orthorhombic PdCuSnBi [Pmm2, No. 25] by PBE (remark: without LO-TO splitting) → highest Γ-point phonon frequency 212 cm-1
orthorhombic Pb2ZrTiO6 [Pmm2, No. 25], [001]–[100] shear strain: +1.5% by PBE → theoretical minimum direct band gap 2.451 eV
BiNbS2Se2, sheet, +3% biaxial strain in its plane by PET-MAD-S 1.6+D3(BJ) (machine-learned potential) → strain energy Es 15.26 meV per atom, mean in-plane 2D stress (positive = tensile) 1.780 N/m
tetragonal K2TaNbO6 [P4mm, No. 99] by WC → electron band mass 0.41 mₑ
cubic Cu4SnP4 [P-43m, No. 215] by PET-MAD-S 1.6 (machine-learned potential) (remark: without LO-TO splitting) → highest Γ-point phonon frequency 397 cm-1
CuF2, freestanding sheet by HSEsol → valence band maximum below the vacuum level 9.90 eV
trigonal Cs2PtC2 [P-3m1, No. 164], (10-10) biaxial strain, ε = -1.5% by PBE → V/N 29.4 A^3/atom; vs experiment: unstrained Cs2PtC2 (P-3m1): volume 28.71 Å³/atom (diffraction)
tetragonal YTaO4 [P-4m2, No. 115], under 6 GPa by PBE → theoretical minimum direct band gap 2.981 eV; vs experiment: YTaO4 (C2/c) at ambient pressure: band gap 5.0 eV (transmittance)